Computed values

infinite-layer LaNiO$_{2}$ by GGA-PBE => isotropic shear modulus 62.2 GPa, isotropic Young's modulus 164 GPa, isotropic Poisson's ratio 0.314, elastic constant C11 283 GPa, elastic constant C12 129 GPa, elastic constant C13 68.7 GPa
wurtzite CdS by RPBE => isotropic shear modulus 17.2 GPa, isotropic Young's modulus 46.0 GPa, isotropic Poisson's ratio 0.337, elastic constant C11 71.6 GPa, elastic constant C12 38.2 GPa, elastic constant C13 31.1 GPa [experiment: shear modulus 15 GPa (hexagonal, polycrystal, 293 K), Young's modulus 45 GPa, Poisson's ratio 0.38, C11 85.6 GPa, C12 53.21 GPa (hexagonal, single crystal, 298 K), C13 48 GPa (greenockite, single crystal)]
CsCl-type CsI (Pm$\bar{3}$m) by HSEsol => isotropic shear modulus 7.61 GPa, isotropic Young's modulus 18.9 GPa, isotropic Poisson's ratio 0.242, elastic constant C11 24.6 GPa, elastic constant C12 6.0 GPa, elastic constant C13 6.0 GPa [experiment: shear modulus 7.3 GPa (CsCl type), Young's modulus 18 GPa (cubic, 293 K, polycrystal average from single-crystal data), Poisson's ratio 0.26 (CsCl type), C11 24.6 GPa (CsCl structure, 298 K, adiabatic), C12 6.61 GPa (CsCl type, single crystal, 298 K)]
defect stannite HgIn$_{2}$Te$_{4}$ by HSEsol => isotropic shear modulus 15.8 GPa, isotropic Young's modulus 40.2 GPa, isotropic Poisson's ratio 0.270, elastic constant C11 43.7 GPa, elastic constant C12 27.4 GPa, elastic constant C13 20.4 GPa [experiment: C11 43.1 GPa (defect stannite, single crystal, 77 K or room temperature, ultrasonic pulse superposition), C12 25.4 GPa (defect stannite, single crystal, ultrasonic pulse superposition), C13 21.8 GPa (defect stannite, single crystal, 77 K or room temperature, ultrasonic pulse superposition)]
CuH (P6$_{3}$mc) by B3LYP => isotropic shear modulus 34.6 GPa, isotropic Young's modulus 91.9 GPa, isotropic Poisson's ratio 0.328, elastic constant C11 135 GPa, elastic constant C12 67.2 GPa, elastic constant C13 65.3 GPa
CoBr$_{2}$ (P$\bar{3}$m1) by HSE06+D3 (remark: D3 may have made this false; near a switch in D3) => isotropic shear modulus 14.6 GPa, isotropic Young's modulus 37.4 GPa, isotropic Poisson's ratio 0.280, elastic constant C11 78.1 GPa, elastic constant C13 11.3 GPa, elastic constant C33 31.2 GPa
sodium beta-alumina (NaAl$_{11}$O$_{17}$) by PBE0 => isotropic shear modulus 75.1 GPa, isotropic Young's modulus 196 GPa, isotropic Poisson's ratio 0.304, elastic constant C11 346 GPa, elastic constant C12 136 GPa, elastic constant C13 70.2 GPa [experiment: Young's modulus 210 GPa (β-Al2O3), Poisson's ratio 0.25 (β-Al2O3), C11 338 GPa (beta alumina, single crystal, inelastic neutron scattering), C12 143 GPa (beta alumina, single crystal, inelastic neutron scattering)]
cubic BaTiO3 (Pm-3m) by vdW-DF3-opt2 => isotropic shear modulus 115 GPa, isotropic Young's modulus 284 GPa, isotropic Poisson's ratio 0.230, elastic constant C11 310 GPa, elastic constant C12 108 GPa, elastic constant C13 108 GPa [experiment: Young's modulus 120 GPa (cubic, ceramic, above Tc), C11 214 GPa (cubic), C12 140 GPa (cubic); BaTiO3 (P4mm): shear modulus 38 GPa (ceramic, 298 K, about 99% dense, ultrasonic); BaTiO3 (tetragonal, P4mm): Poisson's ratio 0.332 (polycrystal, 293 K)]
hedenbergite (CaFeSi$_{2}$O$_{6}$) by vdW-DF3-opt2 => isotropic shear modulus 59.4 GPa, isotropic Young's modulus 154 GPa, isotropic Poisson's ratio 0.292, elastic constant C11 234 GPa, elastic constant C12 95.1 GPa, elastic constant C13 71.8 GPa [experiment: shear modulus 61 GPa (hedenbergite)]
sursassite Mn$_{2}$Al$_{3}$Si$_{3}$O$_{11}$(OH)$_{3}$ by r²SCAN => isotropic shear modulus 83.9 GPa, isotropic Young's modulus 211 GPa, isotropic Poisson's ratio 0.260, elastic constant C11 236 GPa, elastic constant C12 96.8 GPa, elastic constant C13 88.5 GPa
MnSiO$_{3}$ clinopyroxene by PBE+D3 (remark: D3 may have made this false) => isotropic shear modulus 40.3 GPa, isotropic Young's modulus 104 GPa, isotropic Poisson's ratio 0.290, elastic constant C11 128 GPa, elastic constant C12 53.6 GPa, elastic constant C13 57.8 GPa
Bi$_{4}$Si$_{3}$O$_{12}$ (I$\bar{4}$3d) by SCAN => isotropic shear modulus 57.2 GPa, isotropic Young's modulus 134 GPa, isotropic Poisson's ratio 0.168, elastic constant C11 148 GPa, elastic constant C12 26.2 GPa, elastic constant C13 26.2 GPa
rock-salt ZrN (Fm$\bar{3}$m) by vdW-DF-cx => isotropic shear modulus 157 GPa, isotropic Young's modulus 395 GPa, isotropic Poisson's ratio 0.254, elastic constant C11 583 GPa, elastic constant C12 110 GPa, elastic constant C13 110 GPa [experiment: shear modulus 160 GPa, Young's modulus 495 GPa (fcc), Poisson's ratio 0.25, C11 471 GPa (rock salt), C12 88 GPa (295 K, neutron scattering)]
wolframite-type ZnWO$_{4}$ by PBE+U => isotropic shear modulus 44.5 GPa, isotropic Young's modulus 120 GPa, isotropic Poisson's ratio 0.351, elastic constant C11 211 GPa, elastic constant C12 88.1 GPa, elastic constant C13 109 GPa
RuO$_{2}$ (Pa$\bar{3}$) by optB88-vdW => isotropic shear modulus 151 GPa, isotropic Young's modulus 386 GPa, isotropic Poisson's ratio 0.276, elastic constant C11 469 GPa, elastic constant C12 197 GPa, elastic constant C13 197 GPa
L12 Cu$_{3}$Au (Pm$\bar{3}$m) by BEEF-vdW => isotropic shear modulus 39.5 GPa, isotropic Young's modulus 107 GPa, isotropic Poisson's ratio 0.355, elastic constant C11 152 GPa, elastic constant C12 108 GPa, elastic constant C13 108 GPa [experiment: C11 190.7 GPa (single crystal), C12 138.3 GPa (fcc, single crystal, ordered); Cu3Au (fcc, Fm-3m): Young's modulus 114.74 GPa (polycrystal)]
Bi$_{2}$MnTe$_{4}$ (R$\bar{3}$m) by r2SCAN0 => isotropic shear modulus 14.5 GPa, isotropic Young's modulus 36.1 GPa, isotropic Poisson's ratio 0.243, elastic constant C11 68.4 GPa, elastic constant C12 22.2 GPa, elastic constant C13 10.8 GPa
LaRu$_{4}$P$_{12}$ (Im$\bar{3}$) by vdW-DF-cx => isotropic shear modulus 104 GPa, isotropic Young's modulus 260 GPa, isotropic Poisson's ratio 0.251, elastic constant C11 311 GPa, elastic constant C12 106 GPa, elastic constant C13 106 GPa
spinel CdCr$_{2}$Se$_{4}$ (Fd$\bar{3}$m) by r2SCAN0 => isotropic shear modulus 31.1 GPa, isotropic Young's modulus 82.3 GPa, isotropic Poisson's ratio 0.322, elastic constant C11 104 GPa, elastic constant C12 63.7 GPa, elastic constant C13 63.7 GPa
filled skutterudite CeFe4P12 (Im-3) by BEEF-vdW => isotropic shear modulus 131 GPa, isotropic Young's modulus 306 GPa, isotropic Poisson's ratio 0.165, elastic constant C11 339 GPa, elastic constant C12 59.5 GPa, elastic constant C13 59.5 GPa
β-Ga$_{2}$O$_{3}$ by B3LYP => isotropic shear modulus 76.3 GPa, isotropic Young's modulus 199 GPa, isotropic Poisson's ratio 0.307, elastic constant C11 240 GPa, elastic constant C12 123 GPa, elastic constant C13 122 GPa [experiment: shear modulus 88 GPa (β, 298 K, Voigt average of measured single-crystal stiffnesses), Young's modulus 228 GPa (β, Voigt average from measured single-crystal stiffnesses), Poisson's ratio 0.295 (β, Voigt average from measured single-crystal stiffnesses)]
tetragonal Mo$_{2}$N by PBE+D3 => isotropic shear modulus 101 GPa, isotropic Young's modulus 275 GPa, isotropic Poisson's ratio 0.356, elastic constant C11 588 GPa, elastic constant C12 150 GPa, elastic constant C13 245 GPa [experiment: Mo2N (fcc, Fm-3m): Young's modulus 401 GPa (film, nanoindentation)]
Mg2Pb (Fm-3m) by r2SCAN+D4 => isotropic shear modulus 33.6 GPa, isotropic Young's modulus 80.1 GPa, isotropic Poisson's ratio 0.191, elastic constant C11 81.6 GPa, elastic constant C12 24.1 GPa, elastic constant C13 24.1 GPa [experiment: shear modulus 28.4 GPa (Voigt average from measured stiffnesses), Young's modulus 68.2 GPa, Poisson's ratio 0.21, C11 71.7 GPa, C12 22.1 GPa]
KCl by revPBE => isotropic shear modulus 7.88 GPa, isotropic Young's modulus 19.6 GPa, isotropic Poisson's ratio 0.246, elastic constant C11 26.7 GPa, elastic constant C12 6.0 GPa, elastic constant C13 6.0 GPa [experiment: shear modulus 9.4 GPa (sylvite, isotropic polycrystal average), Young's modulus 24.1 GPa, Poisson's ratio 0.28 (rock salt, 298 K, Hill average from single-crystal elastic constants, ultrasonic pulse), C11 40.69 GPa (cubic, single crystal, 298 K), C12 7.11 GPa (cubic, single crystal, 298 K)]